DFT results

## As3Se4 [R-3m], freestanding sheet, 2-layer
rVV10 results
remark: doubtful
mean density of states in a window of roughly ±0.2 eV centred on E_F: 0.419 states/eV per atom

## Ga2AlN2P [Imm2], (100)-oriented surface, 6.8 Å thick film
PBEsol+D3(BJ) results
VBM depth below vacuum: 5.46 eV

## Ti2Au [I4/mmm]
DFT (PBEsol) results
c13: 141.0 GPa
c33: 176.7 GPa
c44: 98.51 GPa
polycrystalline Poisson's ratio ν (Hill average): 0.337
v_L (polycrystal): 4.774 km/s
S-wave velocity of the polycrystalline material: 2.365 km/s

## CuI3 [P-1], neutral Cu monovacancy, supercell size: 32 atoms, chemical potential limit: Cu-rich
DFT (PBEsol) results
formation energy E_f: 0.57 eV

## Ti2PS2 [R-3m], freestanding sheet, 2-layer
HSE06+D3(BJ) results
theoretical E_g: 0.00 eV

## YScCSe [P63mc], (11-20)-oriented surface, 7.2 Å thick film
hybrid DFT (HSE06) results
theoretical E_g: 1.74 eV

## Mg2ZrTiO6 [R3]
DFT (PBEsol) results
strong-absorption edge at α = 10 × 10⁴ cm⁻¹: 3.824 eV
R at 589 nm: 15.32 %
refractive index at 589 nm: 2.286
optical constant k at λ = 589 nm: 0.000
refractive index at 193 nm: 2.107
optical constant k at λ = 193 nm: 1.128

## β-ZrSi
DFT (r2SCAN) results
lattice constant a: 3.773 Å
b: 9.945 Å
lattice parameter c: 3.757 Å
experiment: a = 3.752, b = 9.9, c = 3.749 Å (powder, Debye-Scherrer X-ray diffraction, on the paper's own axes)